Calculations on Pb8MnGe7F48 (space group No. 2) with PBE0 yield a formation energy of -2.56 eV/atom.
Calculations on SrNi4Sn2 (space group No. 140) with DFT-r2SCAN yield a formation energy of -0.28 eV/atom.
Calculations on a (0001) slab of HfRe2 (space group No. 194) with DFT-r2SCAN (remark: on (0001), O next to Hf, H to Hf and Re) yield a barrier to splitting adsorbed H2O in r2SCAN of 0.28 eV, an energy of H2O's fragments side by side in r2SCAN of -2.55 eV and a transition-state energy for splitting H2O in r2SCAN of -0.987 eV.
Calculations on La3V2N6 (space group I4/mmm) with DFT-r2SCAN yield a shear modulus of 87 GPa and a Young's modulus of 223 GPa.
With DFT-r2SCAN, we obtain for alpha-AgGaO2 (space group No. 166) a volume of 12.0 Å³/atom. In the lab, AgGaO2 (Pna21) shows a volume of 13.59 Å³/atom (293 K, diffraction).
With DFT-r2SCAN, we obtain for Cu8Ga7TaO16 (space group P1) a density of 6.39 g/cm³, an energy above competing phases of 243 meV/atom and a cohesive energy of 4.66 eV/atom.
Calculations on Sc5Se7 (space group C2/m) with DFT-r2SCAN yield a density of 4.84 g/cm³, an energy above competing phases of 67 meV/atom, a cohesive energy of 5.05 eV/atom and a states at Fermi level of 0.23 per eV per atom.
With r2SCAN+rVV10, we obtain for YbAu4 (space group No. 87) a volume of 18.6 Å³/atom. In experiments on it, the volume is 18.13 Å³/atom (diffraction).
Calculations on a (110) slab of Bi2P4O13 (space group No. 15) with DFT-r2SCAN yield a surface energy of 0.32 J/m2.
With DFT-PBEsol, we obtain for TiVC2 (space group R-3m) a magnetic moment of 0.00 μB/atom.
Calculations on a (017) slab of Pd3Pt4 (space group No. 71) with DFT-r2SCAN yield an adsorption energy of whole H2S in r2SCAN of -0.92 eV.
Calculations on a (11-21) slab of LiY3Zn2 (space group No. 164) with DFT-r2SCAN yield a surface energy of 1.13 J/m2.